At the GGA-PBEsol level, tetragonal Cd2SiO4 (cadmium orthosilicate) in I-42d (on the lattice of Zn2SiO4) (remark: without LO-TO splitting) shows a highest-frequency Γ mode without LO–TO splitting of 1000 cm⁻¹.

At the N12 level, IrCd2 in Fm-3m shows a DOS within ~0.2 eV of E_F of 0.429 states/eV per atom, an average band velocity magnitude at E_F of 5.998 10⁵ m/s, a VRH shear modulus G of 26.25 GPa, a VRH Young's modulus of 72.39 GPa, a C11 of 132.6 GPa and a C12 of 83.17 GPa.

At the rev-vdW-DF2 level, rhombohedral CuTlO2 in R-3m shows a calculated bandgap of 0.00 eV.

According to HISS, GeSb4Se7 in P-3m1 has a calculated bandgap of 0.49 eV.

According to GGA-PBEsol, Sn2Ge3Si3 in R3m has a formation energy per atom of 0.10 eV/atom.

At the LDA level, Ru5Ni in P-6m2 (at 20 GPa) shows an atomic volume of 12.1 Å³/atom.

At the LDA level, HgZn2Te3 in Imm2 shows a bulk modulus B_0 of 52 GPa.

According to HSE, orthorhombic PbO (lead monoxide) in Imm2 (-0.8% biaxial strain in the (001) plane) has a calculated smallest direct gap of 2.465 eV. As measured, unstrained PbO (P4/nmm) has a smallest direct gap of 2.84 eV (300 K, optical absorption).

At the HSE level, NbAg4 in I4/m (on the lattice of NbPd4) shows a calculated bandgap of 0.00 eV.

According to r²SCAN, trigonal HfTiSn2C4 in P3m1 has an atomic volume of 15.3 Å³/atom.

According to HISS, rhombohedral Ti3Zr3Au2 in R32 has a calculated bandgap of 0.00 eV.

According to rigid-ion Morse (force field), quartz-type germania (+3% biaxial strain in the (0001) plane, other dimensions held) (remark: doubtful; without LO-TO splitting) has a highest-frequency Γ mode without LO–TO splitting of 1001 cm⁻¹. Measurements on unstrained GeO2 (P3121) find a highest zone-centre phonon of 960 cm⁻¹ (Raman).

According to GGA-PBEsol, hexagonal AlB2 (aluminum diboride) in P6/mmm (+2.4% uniaxial strain along [11-20]) has a DOS within ~0.2 eV of E_F of 0.124 states/eV per atom, an energy relative to the unstrained structure of 8.155 meV atom⁻¹ and an axial stress under uniaxial loading (tensile positive) of 12.39 GPa.

At the GGA-PBEsol level, Al3GaS4Te2 in Cm shows a DOS within ~0.2 eV of E_F of 0.049 states/eV per atom.

At the GGA-PBEsol level, monoclinic Ag2CdSnSe4 in Pm shows an atomic volume of 27.3 Å³/atom.

According to PET-OMat-S (machine-learned potential), orthorhombic NaInH4 in Cmcm has an atomic volume of 15.7 Å³/atom.